Simulation summary

According to SevenNet-0 (machine-learned potential), Mg3O2S (space group P-3m1) has an average volume per atom of 12.2 Å3/atom. At the PBE+D3(BJ) level, HfZrSnS6 (space group P3m1) shows an average volume per atom of 22.0 Å3/atom. According to rVV10, Co3BN3 (space group P4/mmm) (remark: not the ground state; doubtful) has an average volume per atom of 9.1 Å3/atom. According to GGA-PBEsol, YF3 (yttrium fluoride) (space group Pm-3m, no. 221) has an average volume per atom of 20.3 Å3/atom. In experiments on YF3 (Pnma), the volume is 11.95 Å³/atom (diffraction). According to DFT-LDA, Mg2Cd2ZnHgTe6 (space group C2) (-0.5% biaxial strain in the (100) plane) has an average volume per atom of 31.6 Å3/atom. According to PBE+D3(BJ), W3PtS8 (tungsten platinum sulfide) (space group P-6m2, no. 187) has an average volume per atom of 17.7 Å3/atom. According to GGA-PBE, TiCs2PAs (space group Immm, no. 71) has an average volume per atom of 51.0 Å3/atom. According to GGA-PBE, SiCO4 (space group C2221, no. 20) (at 10 GPa) has an average volume per atom of 9.2 Å3/atom.